First-principles data

formula; space group; case; functional; remark; result; measured
hexagonal Ru3Cu; P-6m2; -; DFT (PBEsol); -; enthalpy of formation 0.1 eV/atom; -
orthorhombic ordered Ga0.5Al0.5P0.5Sb0.5; Pmm2; uniaxially strained by -2.4% along [010]; PBE+D3(BJ); -; volume 24 A^3/atom; -
AlB2-type zirconium boride; -; pressure: 5 GPa; r2SCAN meta-GGA; -; electron-phonon resistivity at 300 K 5 μΩ-cm; ZrB2 (AlB2-type hexagonal, P6/mmm) at ambient pressure: resistivity 10 μΩ cm (ceramic, 300 K, four-probe ac resistivity)
rhombohedral AgNCO; R3m; -; DFT (PBEsol); -; "directional harmonic mean hole mass ⟨1/mh*⟩⁻¹ 1.220 mₑ; Voigt–Reuss–Hill shear modulus 3.51 GPa; VRH Young's modulus 10.14 GPa; elastic stiffness constant C11 30.39 GPa; elastic stiffness constant C12 25.38 GPa"; -
cassiterite (stannic oxide); -; uniaxially strained by -0.5% along [001]; DFT (PBEsol); -; volume 12 A^3/atom; unstrained SnO2 (P42/mnm): volume 11.92 Å³/atom (diffraction)
NbSiC2; P3m1; -; MACE-MPA-0 (machine-learned potential); without LO-TO splitting; top zone-centre optical mode 528 cm-1; -
tetragonal NiSi3P4; I-42m; -; DFT (PBEsol); -; volume 17 A^3/atom; volume 17.22 Å³/atom (diffraction)
tetragonal Ru2Ge3; I4/mmm; -; MACE-MPA-0 (machine-learned potential); -; enthalpy of formation -0.1 eV/atom; -
L1₂-ordered AgPd3; -; -; DFT (PBEsol); -; enthalpy of formation 0.0 eV/atom; -
monoclinic zirconium oxide; P21/c; pressure: 3 GPa; DFT (PBE); doubtful; directional harmonic mean hole mass ⟨1/mh*⟩⁻¹ 2.732 mₑ; -
L10 NiCu; P4/mmm; -; MACE-MPA-0 (machine-learned potential); -; enthalpy of formation 0.0 eV/atom; -
tetragonal Ti2NbCN2; I4mm; -; SevenNet-l3i5 (machine-learned potential); -; lowest ω_opt(Γ) (< 0 if imaginary) 151.8 cm-1; -